When Dy4GaSbS9 in Aea2 is calculated with optB86b-vdW, the cell volume per atom is 21.5 Å3/atom. As measured, it has a volume of 21.73 Å³/atom (293 K, diffraction).
When diaspore (AlO(OH)) in Pnma, no. 62 is calculated with PBE0, the cell volume per atom is 7.3 Å3/atom. Experimentally, it has a volume of 7.37 Å³/atom (diffraction).
We ran revTPSS on fluorite-type CoSi2 in Fm-3m and found that its cell volume per atom is 12.4 Å3/atom. Experimentally, it has a volume of 12.87 Å³/atom (diffraction).
We ran BLYP on MnP-type PtGe in Pnma and found that its cell volume per atom is 18.2 Å3/atom. When it is measured, the volume is 16.14 Å³/atom (diffraction).
When Ba$_3$P$_3$O$_{10}$Cl in Pca2$_1$, no. 29 is calculated with revPBE+D3, the cell volume per atom is 16.8 Å3/atom. Measurements on Ba3P3O10Cl (Pca21) find a volume of 16.64 Å³/atom (293 K, diffraction).
We ran SCAN on fcc Rh and found that its cell volume per atom is 13.6 Å3/atom. In the lab, Rh (Fm-3m) shows a volume of 13.75 Å³/atom (diffraction).
We ran PBEsol on ZnAs in Pbca and found that its cell volume per atom is 19.0 Å3/atom. As measured, it has a volume of 19.49 Å³/atom (300 K, diffraction).
When yellow-phase CsSnI$_3$ is calculated with HSE06+D3, the cell volume per atom is 41.7 Å3/atom. As measured, CsSnI3 (Pnma) has a volume of 43.59 Å³/atom (300 K, diffraction).
When β-BeI$_2$ is calculated with r2SCAN+rVV10, the cell volume per atom is 33.0 Å3/atom. In experiments on it, the volume is 33.01 Å³/atom (diffraction).
We ran HSE06 on beta-Mg$_2$Si and found that its cell volume per atom is 21.2 Å3/atom. In experiments on Mg2Si (Fm-3m), the volume is 21.22 Å³/atom (diffraction).
We ran B3LYP on Y$_2$Mo$_4$O$_{15}$ in P2$_1$/c, no. 14 and found that its cell volume per atom is 16.9 Å3/atom. As measured, it has a volume of 15.79 Å³/atom (293 K, diffraction).
We ran HSE06 on corundum (Al$_2$O$_3$) and found that its cell volume per atom is 8.5 Å3/atom. Experimentally, Al2O3 (R-3c) has a volume of 8.50 Å³/atom (diffraction).
We ran r2SCAN+rVV10 on FeB-type ZrSi and found that its cell volume per atom is 17.6 Å3/atom. In experiments on it, the volume is 17.41 Å³/atom (diffraction).
We ran OFR2 on Tl$_2$Te in C2/c, no. 15 and found that its cell volume per atom is 32.9 Å3/atom. In the lab, it shows a volume of 32.68 Å³/atom (293 K, diffraction).
We ran r2SCAN on GdPd$_3$ in Pm$\bar{3}$m, no. 221 and found that its cell volume per atom is 17.4 Å3/atom. When GdPd3 (Pm-3m) is measured, the volume is 16.98 Å³/atom (diffraction).
When NaCl-type NaBr is calculated with r2SCAN-L, the cell volume per atom is 25.8 Å3/atom. As measured, NaBr (Fm-3m) has a volume of 26.65 Å³/atom (305 K, diffraction).
When Bi$_7$O$_5$F$_{11}$ in C2, no. 5 is calculated with r2SCAN+D3, the cell volume per atom is 14.7 Å3/atom. When it is measured, the volume is 14.85 Å³/atom (293 K, diffraction).
When HgSO$_4$ in Pmn2$_1$, no. 31 is calculated with revPBE (remark: it relaxed far from the starting structure), the cell volume per atom is 18.6 Å3/atom. As measured, HgSO4 (Pmn21) has a volume of 12.65 Å³/atom (diffraction).
When monoclinic La$_2$Ti$_2$O$_7$ is calculated with PBE, the cell volume per atom is 13.0 Å3/atom. In the lab, La2Ti2O7 (P21) shows a volume of 12.65 Å³/atom (diffraction).
When carlinite (Tl$_2$S) is calculated with B3LYP, the cell volume per atom is 40.4 Å3/atom. Measurements on Tl2S (R3) find a volume of 28.91 Å³/atom (diffraction).
When Sn$_4$As$_3$ in R$\bar{3}$m, no. 166 is calculated with revPBE+D3, the cell volume per atom is 24.3 Å3/atom. Experiment gives it a volume of 24.76 Å³/atom (diffraction).
When tetragonal LaC$_2$ in I4/mmm, no. 139 is calculated with BEEF-vdW, the cell volume per atom is 17.3 Å3/atom. In the lab, it shows a volume of 16.95 Å³/atom (diffraction).
We ran MS2 on sulvanite Cu$_3$NbS$_4$ and found that its cell volume per atom is 20.4 Å3/atom. In experiments on Cu3NbS4 (P-43m), the volume is 20.80 Å³/atom (294 K, diffraction).
We ran B3LYP on Pt$_2$B in P6$_3$/mmc, no. 194 and found that its cell volume per atom is 13.3 Å3/atom.
When ZrSiS in P4/nmm, no. 129 is calculated with RPBE, the cell volume per atom is 17.5 Å3/atom. When it is measured, the volume is 16.86 Å³/atom (diffraction).
We ran vdW-DF2 on α-Dy$_2$S$_3$ and found that its cell volume per atom is 23.2 Å3/atom. Experiment gives it a volume of 21.38 Å³/atom (diffraction).
When TlBiS2 in R-3m is calculated with SCAN, the cell volume per atom is 27.1 Å3/atom. In the lab, it shows a volume of 26.59 Å³/atom (295 K, diffraction).
When BaMn$_2$As$_2$ in I4/mmm, no. 139 is calculated with r2SCAN+D3, the cell volume per atom is 22.9 Å3/atom.
When BaFeF$_4$ in Cmc2$_1$, no. 36 is calculated with PBEsol, the cell volume per atom is 14.8 Å3/atom. In the lab, BaFeF4 (Cmc21) shows a volume of 15.33 Å³/atom (diffraction).
When Mg2Cu in Fddd is calculated with PBE, the cell volume per atom is 18.2 Å3/atom. In the lab, Mg2Cu (Fddd) shows a volume of 18.22 Å³/atom (diffraction).
We ran vdW-DF-cx on hexagonal LaBr3 in P63/m and found that its cell volume per atom is 30.2 Å3/atom. Experiment gives it a volume of 30.98 Å³/atom (diffraction).
We ran BEEF-vdW on chalcopyrite ZnSnAs$_2$ and found that its cell volume per atom is 26.9 Å3/atom. When it is measured, the volume is 25.04 Å³/atom (diffraction).